Computed values

AlBN2 (Pmma, #51), at p = 4.5 GPa; GW (G0W0@PBE); calculated energy gap: 3.4 eV
Si5GeN8 (Pm), +1% biaxial strain in the (001) plane; PBE0@PBE; calculated energy gap: 6.0 eV
In2GaAs3 (Cc, #9), shear strain of +1.5% between the [001] and [010] directions; PBE; calculated energy gap: 0.0 eV
CaMgAsBr (Pmm2, #25), at p = 1 GPa; r2SCANh; calculated energy gap: 2.0 eV
Hf2ZrTaSe8 (P2/m, #10), under uniaxial strain of -1% in the [010] direction; r2SCAN; calculated energy gap: 0.0 eV
Zn4Sb2S (P4/mmm, #123); r2SCAN; calculated energy gap: 0.0 eV
Fe2Pb (P63/mmc); PBEsol; calculated energy gap: 0.0 eV
WMoS3Se (P3m1, #156), under uniaxial strain of +3% in the [1-100] direction; LDA; calculated energy gap: 0.5 eV
InGa3TeSe3 (P3m1), +3% biaxial strain in the (0001) plane, other dimensions held; PBE+D3(BJ) (remark: doubtful: the gap is so narrow that the bands may be crossed or inverted); calculated energy gap: 0.1 eV
SnSi5C6 (P3m1), +1.5% biaxial strain in the (10-10) plane, other dimensions held; HSE06@PBE; calculated energy gap: 1.7 eV
PbMgSe2 (P3m1, #156); HSE06@PBE; calculated energy gap: 1.6 eV
YPt2Ga2 (I4/mmm), -4.5% biaxial strain in the (110) plane; r2SCAN; calculated energy gap: 0.0 eV
ScIn2AlO6 (R3, #146); r2SCAN; calculated energy gap: 3.5 eV
SrTiO3 (strontium titanate) (P4/mbm, #127), +1.6% isotropic strain within the (110) plane; LDA; calculated energy gap: 1.7 eV [measured: unstrained SrTiO3 (Pm-3m): band gap 3.2 eV (bulk)]
Ga2AlBN4 (Pm, #6); LDA; calculated energy gap: 2.5 eV
In2AlSbAs2 (I-4m2, #119), -1% isotropic strain within the (001) plane; PBE0; calculated energy gap: 1.0 eV
cubic perovskite lead metastannate; HSE06; calculated energy gap: 3.1 eV [measured: PbSnO3 (Fd-3m): band gap 2.8 eV (powder, UV-vis diffuse reflectance)]
Na2FeO3 (Cmc21, #36), +1% isotropic strain within the (001) plane; LDA+U; calculated energy gap: 0.5 eV
Pt2Si (diplatinum silicide) (P-62m, #189), under uniaxial strain of +3.6% in the [0001] direction; PBE; calculated energy gap: 0.0 eV
WTeO3Se3 (Cmm2, #35), at p = 2 GPa; PBE; calculated energy gap: 0.0 eV
enargite-type copper thiophosphate; PBE0; calculated energy gap: 2.9 eV
Ba2RuSnO6 (P4/mmm, #123), under uniaxial strain of -2% in the [100] direction; PBE; calculated energy gap: 0.0 eV
Li5AlN2Te (P4/mmm, #123); PBEsol; calculated energy gap: 0.5 eV
Si5P6O25 (R-3, #148), +3.6% (0001) biaxial strain, out-of-plane dimension fixed; HSE06@PBE; calculated energy gap: 7.0 eV